DFT results

## TiNb3W3Al (R3)
r2SCAN results
unit cell dimension a: 7.219 Å
cell length c: 8.837 Å
crystal density: 11.31 g/cm3
mean NN distance: 2.616 Å
minimum first-shell distance around Ti: 2.844 Å
d_max from Ti to its first coordination shell: 2.857 Å

## C4N5S3 (P-1)
r2SCAN+D3(BJ) results
unit cell dimension a: 4.154 Å
b lattice parameter: 8.401 Å
cell length c: 9.914 Å
crystal density: 2.193 g/cm3
mean NN distance: 1.427 Å
minimum first-shell distance around S: 1.620 Å
measured: a = 4.446, b = 8.407, c = 9.671 Å (single crystal, 293 K, single-crystal X-ray diffraction, on the paper's own axes)

## PtPd2Al (Fmmm), -2% uniaxial strain along [100]
r2SCAN results
unit cell dimension a: 7.413 Å
b lattice parameter: 7.795 Å
cell length c: 8.108 Å
crystal density: 12.33 g/cm3
mean NN distance: 2.560 Å
minimum first-shell distance around Pd: 2.513 Å

## NiAs-type BaO (P63/mmc), at 4 GPa
HSE06 results
unit cell dimension a: 3.715 Å
cell length c: 6.502 Å
crystal density: 6.551 g/cm3
mean NN distance: 2.691 Å
minimum first-shell distance around Ba: 2.691 Å
d_max from Ba to its first coordination shell: 2.691 Å
measured: BaO (Fm-3m) at ambient pressure: density 5.992 g/cm³

## InAl4As4Sb (I-4m2), at 4 GPa
r2SCAN results
unit cell dimension a: 4.073 Å
cell length c: 28.79 Å
crystal density: 4.480 g/cm3
mean NN distance: 2.465 Å
minimum first-shell distance around In: 2.578 Å
d_max from In to its first coordination shell: 2.578 Å

## IrPt2PdSi4 (Pm), +1% biaxial strain in the (010) plane
r2SCAN results
unit cell dimension a: 5.563 Å
b lattice parameter: 3.521 Å
cell length c: 6.086 Å
crystal density: 11.16 g/cm3
mean NN distance: 2.421 Å
minimum first-shell distance around Pt: 2.423 Å

## Zr2PtNiSi4 (Pm), -1.5% biaxial strain in the (100) plane
r2SCAN results
unit cell dimension a: 6.128 Å
b lattice parameter: 3.010 Å
cell length c: 6.779 Å
crystal density: 7.286 g/cm3
mean NN distance: 2.485 Å
minimum first-shell distance around Ni: 2.367 Å

## Cu2ZnGeS3Te (Cm)
r2SCAN results
unit cell dimension a: 7.784 Å
b lattice parameter: 7.657 Å
cell length c: 6.697 Å
crystal density: 4.959 g/cm3
mean NN distance: 2.326 Å

## Ru2O2BrCl3 (C2)
r2SCAN+rVV10 results
unit cell dimension a: 5.112 Å
b lattice parameter: 11.49 Å
cell length c: 5.115 Å
crystal density: 4.649 g/cm3
mean NN distance: 2.127 Å
conventional unit cell angle β: 91.19 deg

## CoNi2In3 (P-3m1)
PBEsol results
unit cell dimension a: 4.373 Å
cell length c: 5.370 Å
crystal density: 9.723 g/cm3
mean NN distance: 2.663 Å

## Ni5Ge2Si3 (P2/m), at 4.5 GPa
r2SCAN results
unit cell dimension a: 6.107 Å
b lattice parameter: 2.612 Å
cell length c: 7.379 Å
crystal density: 7.382 g/cm3
mean NN distance: 2.375 Å
mean Ni-site bond distance (CN = 12): 2.562 Å

## La2Li3AlSn4 (P-4m2)
r2SCAN results
unit cell dimension a: 4.510 Å
cell length c: 11.47 Å
crystal density: 5.699 g/cm3
mean NN distance: 2.822 Å

## CoZn2Se2O9 (P21/m)
PBE+U results
unit cell dimension a: 7.768 Å
b lattice parameter: 6.914 Å
cell length c: 8.319 Å
conventional unit cell angle β: 117.7 deg

## C16H11BrO (P21/c), at 1.5 GPa
HSE06+D3 results
unit cell dimension a: 8.860 Å
b lattice parameter: 7.864 Å
cell length c: 17.06 Å
crystal density: 1.791 g/cm3
mean NN distance: 1.175 Å
minimum first-shell distance around O: 1.214 Å

## MoCo3Si4 (R3)
r2SCAN results
unit cell dimension a: 6.377 Å
cell length c: 8.017 Å
crystal density: 6.795 g/cm3
mean NN distance: 2.311 Å
minimum first-shell distance around Mo: 2.416 Å
d_max from Mo to its first coordination shell: 2.819 Å

## Sn3Hg3Se2Te4 (Cm)
r2SCAN results
unit cell dimension a: 22.63 Å
b lattice parameter: 4.348 Å
cell length c: 7.429 Å
crystal density: 7.818 g/cm3
mean NN distance: 2.916 Å
conventional unit cell angle β: 109.1 deg